Compound  Symmetry  System  Functional  Remark  Result  lab value
WMoN<sub>2</sub>  Pmm2, No. 25  +2.25% shear strain between [010] and [100]  PBEsol  -  avg. NN distance r<sub>NN</sub> 2.148 angstrom; shortest W nearest-neighbour distance 2.142 angstrom; distance from W to its farthest first-shell neighbor 2.196 angstrom  -
TiSi3O8  C2/m  -  PBEsol  doubtful  conduction-band effective mass 2.28 m₀  -
Sr<sub>3</sub>LaVO<sub>6</sub>  C2/c, No. 15  -  PBE+U  -  largest local magnetic moment (spin contribution) 1.830 Bohr magnetons  -
cubic CsSnCl3  Pm-3m  -  HSE06  -  calculated lowest direct band-gap energy E<sub>dir</sub> 1.357 eV  band gap = 2.83 eV (cubic perovskite, powder, 300 K, UV-visible diffuse reflectance)
CoNiSi4  R-3m  +3% uniaxial strain along [0001]  MACE-MPA-0 (machine-learned potential)  -  average volume per atom 13.3 Å^3/atom  -
InGaO<sub>3</sub>  Cm, No. 8  +2.25% shear strain between [010] and [100]  AM05  -  conduction-band effective mass 0.15 m₀  -
In2GaP3  Imm2  +1.5% uniaxial strain along [100], other dimensions held  PBE+SOC  -  calculated lowest direct band-gap energy E<sub>dir</sub> 0.968 eV  -
AgCu<sub>6</sub>In<sub>5</sub>  P3m1, No. 156  at 4 GPa  MACE-MPA-0 (machine-learned potential)  -  average volume per atom 17.5 Å^3/atom  -